DFT results

alpha-cristobalite GeO$_{2}$(001) surface, 5.5 Å slab | PBE | theoretical smallest direct gap 1.999 eV [experiment: bulk GeO2 (rutile, P42/mnm): band gap 4.68 eV (10 K, optical absorption)]
tetragonal TiTaO$_{4}$ [I$\bar{4}$m2, #119] | PBEsol (remark: doubtful) | N(E) within ~0.4 eV of E$_{F}$ 0.506 states/eV per atom | spin polarization P close to the Fermi level 74.14 %
monoclinic ordered GeS$_{0.5}$Se$_{0.5}$ [P2$_{1}$/m, #11], two-dimensional crystal, number of layers: 4 | r2SCAN | valence band maximum below the vacuum level 4.87 eV [experiment: GeS0.5Se0.5 (alloy, Pnma): ionisation energy 5.6 eV (XPS)]
monoclinic Ge$_{4}$SOSeTe [Pm, #6] | LDA | conduction-band effective mass 0.38 mₑ
LiAg [R-3m], (10-10) surface, 4.2 Å film | PBE | surface energy γ 0.72 J m⁻²
Si$_{3}$H, antimony atom occupying a silicon lattice site (SbSi) (site 2 of 3) in a sheet, 1 in every 24 substituted | PBE (remark: doubtful) | work function Φ 3.48 eV
Hf3Si3P8 [C2], neutral P vacancy (site 4 of 4), 28-atom cell, from the pure elements | SCAN (remark: doubtful: it includes the strain energy of another functional's geometry) | ΔE$_{f}$ 1.29 eV
ThSi2-type BaGe$_{2}$(110) surface [I4$_{1}$/amd, #141], 5.0 Å slab | PET-OMat-S (machine-learned potential) | surface energy γ 0.41 J m⁻²
trigonal TiPbS$_{2}$Se$_{2}$ [P3m1, #156], vanadium atom occupying a lead lattice site, 1 in every 4 substituted | rev-vdW-DF2 (remark: doubtful) | lattice parameter c 11.93 Å
zincblende SiC(110) surface, H-terminated 7.7 Å slab | SCAN | valence band maximum below the vacuum level 5.29 eV
Cd3SSeTe [P3m1], neutral Cd self-interstitial (Cd(i)), under -1.5% of biaxial strain in the (0001) plane (on the ordered crystal's own axes), 24-atom cell, from the pure elements | r2SCAN+D4 (remark: doubtful: it includes the strain energy of another functional's geometry) | ΔE$_{f}$ 2.32 eV
ScTaC2 [R-3m], (11-20) surface, 6.3 Å film | RPBE | theoretical bandgap 0.00 eV